Task: estimate the r²SCAN+rVV10 result for cubic gold niobium selenide Au3NbSe4 (space group No. 215) (remark: without LO-TO splitting).
Answer: highest-frequency Γ mode without LO–TO splitting 264 cm⁻¹

In experiments on Bi2WO6 (orthorhombic Aurivillius, Pca21), the highest zone-centre phonon is 816 cm⁻¹ (powder, 300 K, Raman).
Task: estimate the r²SCAN result for Bi2WO6 (space group Aea2) (remark: without LO-TO splitting).
Answer: highest-frequency Γ mode without LO–TO splitting 990 cm⁻¹

Task: estimate the r²SCAN+D4 result for monoclinic yttrium cyanamide (Y2(CN2)3) (space group No. 12) (remark: without LO-TO splitting).
Answer: highest-frequency Γ mode without LO–TO splitting 2108 cm⁻¹

Q: What does r²SCAN+rVV10 give for monoclinic rubidium bromide RbBr2 (space group No. 12) (remark: without LO-TO splitting)?
A: The highest-frequency Γ mode without LO–TO splitting is 183 cm⁻¹.